Q: What does r2SCAN give for SrCoSn₂O₆ (C2/c, #15)?
A: The net magnetization is 0.3 Bohr magnetons per atom.

Q: What does PBE give for delafossite cuprous chromite (under 6 GPa pressure)?
A: The net magnetization is 0.3 Bohr magnetons per atom.

In experiments on FeGaO3 (orthorhombic Pc2_1n, Pna21), the saturation moment per atom is 0.09 μB (ceramic, 5 K, vibrating sample magnetometry).
Task: estimate the PBE result for gallium ferrite (R32, #155) (remark: not the ground state).
Answer: net magnetization 1.0 Bohr magnetons per atom

Task: estimate the LDA+U result for HfV₃O₈ (Pm, #6).
Answer: net magnetization 0.2 Bohr magnetons per atom

Task: estimate the r2SCAN result for V₃NiO₄F₄ (Ama2, #40).
Answer: net magnetization 0.1 Bohr magnetons per atom

Task: estimate the LDA result for CaMnF₂I₂ (R-3m, #166) (keeping the CaHgF₂I₂ lattice).
Answer: net magnetization 0.8 Bohr magnetons per atom

Task: estimate the RPBE result for HfNbTi2O8 (Pm) (+3.6% shear strain between [100] and [010]).
Answer: net magnetization 0.1 Bohr magnetons per atom

Task: estimate the r2SCAN result for RbKCuBr₄ (I-4m2, #119).
Answer: net magnetization 0.1 Bohr magnetons per atom

Q: What does HSE06 give for CoTiF₆ (Fm-3m, #225) (ε_biax = -4.5% in the (001) plane, all other strains zero) (remark: not the ground state)?
A: The net magnetization is 0.4 Bohr magnetons per atom.

Q: What does PBEsol give for TaRuO₄ (P2₁/c, #14) (+3.6% axial strain in the [001] direction)?
A: The net magnetization is 0.1 Bohr magnetons per atom.

Task: estimate the RPBE result for Y₂V₂AlSb (Amm2, #38) (remark: not the ground state).
Answer: net magnetization 0.6 Bohr magnetons per atom

Q: What does r2SCAN give for PdPtNi₂ (Pmm2, #25)?
A: The net magnetization is 0.6 Bohr magnetons per atom.

Q: What does PBE+U give for Ca₂CrReO₆ (Fm-3m, #225) (remark: doubtful)?
A: The net magnetization is 0.1 Bohr magnetons per atom.

Task: estimate the AM05 result for WTi3O8 (C2/m) (+2% biaxial strain in the (001) plane) (remark: doubtful: the result may owe much to the strain of another method's geometry).
Answer: net magnetization 0.1 Bohr magnetons per atom

Q: What does PBE give for CuNi₂O₃ (Cmcm, #63)?
A: The net magnetization is 0.6 Bohr magnetons per atom.

As measured, Ni0.75Pd0.25 (alloy, Fm-3m) has a saturation moment per atom of 0.59 μB.
Q: What does PW91 give for PdNi₃ (Cmmm, #65)?
A: The net magnetization is 0.6 Bohr magnetons per atom.

Q: What does SCAN give for La₂CoHfO₆ (P4/mmm, #123) (remark: doubtful)?
A: The net magnetization is 0.1 Bohr magnetons per atom.

Q: What does PBEsol give for CsCl-type CuZr ((111)-plane biaxial strain: +1.5%)?
A: The net magnetization is 0.0 Bohr magnetons per atom.

Task: estimate the PBEsol result for MnCoF₄ (Cmmm, #65) (+1.6% axial strain in the [100] direction).
Answer: net magnetization 0.3 Bohr magnetons per atom

In experiments on Co2MnGa (cubic Heusler, Fm-3m) at ambient pressure, the saturation moment per atom is 1.01 μB.
Task: estimate the PBEsol result for Heusler Co₂MnGa (Fm-3m, #225) (under 4 GPa pressure).
Answer: net magnetization 1.0 Bohr magnetons per atom

Q: What does optB86b-vdW give for H4FeNiO4 (P2/m)?
A: The net magnetization is 0.6 Bohr magnetons per atom.

Q: What does PBEsol give for RbCuAlN₂ (P-4m2, #115)?
A: The net magnetization is 0.1 Bohr magnetons per atom.

Q: What does WC give for Mn₂CoFe (P4/mmm, #123)?
A: The net magnetization is 1.8 Bohr magnetons per atom.

Q: What does SCAN give for NaTiNBr (R3m, #160) ((0001)-plane biaxial strain: -1.5%)?
A: The net magnetization is 0.2 Bohr magnetons per atom.